Computed values

When B2 ScRu (Pm-3m) ((001)-plane biaxial strain: +1.5%) is calculated with DFT-PBEsol, the density of states within about 0.2 eV of the Fermi energy is 0.946 states/eV per atom, the average vF is 5.027 10⁵ m/s, the ΔE vs. the undeformed cell is 6.135 meV/atom and the mean in-plane normal stress in the tension-positive convention is 4.208 GPa.
We ran DFT (LDA) on ordered CdSe0.2Te0.8 (I4/mmm) and found that its density of states within about 0.2 eV of the Fermi energy is 0.440 states/eV per atom.
When unstrained Se (P3221) is measured, the highest zone-centre phonon is 237 cm⁻¹ (Raman-active A1 mode). We ran PBE+D3(BJ) on trigonal Se (P3_221) ((0001)-plane biaxial strain: +0.5%) (remark: without LO-TO splitting) and found that its maximum zone-center phonon frequency (no LO-TO splitting) is 204 cm⁻¹.
When NaLaZr2O6 (P4/mmm) (9 GPa) is calculated with DFT-PBE, the calculated smallest direct gap is 3.392 eV.
Experimentally, ZnS (zinc blende, F-43m) has a formation enthalpy of -203 kJ/mol (298 K). When 15R-ZnS (R3m) is calculated with DFT-PBEsol (remark: doubtful: it includes the strain energy of another functional's geometry), the formation energy per atom is -0.81 eV per atom.
We ran BLYP on BiP3Se2Te4 (Imm2) (remark: doubtful: it includes the strain energy of another functional's geometry) and found that its formation energy per atom is 0.37 eV per atom.
We ran DFT-PBEsol on MgCd2Se3 (Immm) and found that its a is 3.948 Å, its b-axis length is 5.581 Å, its c-axis lattice parameter is 11.85 Å, its mass density is 6.183 g/cc and its mean NN distance is 2.771 Å.
We ran PBE+D3(BJ) on VSnSe4 (P3m1) ((0001)-plane biaxial strain: -2%) and found that its a is 3.571 Å, its c-axis lattice parameter is 12.06 Å, its mass density is 6.053 g/cc, its mean NN distance is 2.596 Å, its smallest first-neighbour distance of selenium is 2.527 Å and its longest Se bond length in the first coordination shell is 2.665 Å.
Experimentally, TaN (P6/mmm) has a volume of 11.28 Å³/atom (diffraction). When cubic TaN is calculated with PW91, the atomic volume is 10.8 Å³ per atom.
When CaBe2Ge2-type SrPd2Sb2 (using the LaPd2Sb2 cell parameters) is calculated with DFT-PBE, the density of states within about 0.2 eV of the Fermi energy is 0.469 states/eV per atom.
When Cd2ZnTe3 (I-4m2) is calculated with LDA+U, the bulk modulus is 49 GPa.
When InBN2 (P-6m2) is calculated with rev-vdW-DF2, the atomic volume is 16.9 Å³ per atom.
We ran MACE-MPA-0 (machine-learned potential) on Na2LiSbO4 (P-6m2) ((0001)-plane biaxial strain: -0.5%) and found that its ΔE vs. the undeformed cell is 0.360 meV/atom and its mean in-plane normal stress in the tension-positive convention is -0.872 GPa.
When TeCr3O8 (Pm) is calculated with DFT-PBE, the formation energy per atom is -1.53 eV per atom.
We ran HSE06@PBE on NbS2Cl2 (C2/m) ([001] axis strained by -3.6%, remaining dimensions unchanged) and found that its calculated smallest direct gap is 2.220 eV.
When Cs3TlCl6 (Fm-3m) is calculated with DFT-PBE, the formation energy per atom is -1.51 eV per atom.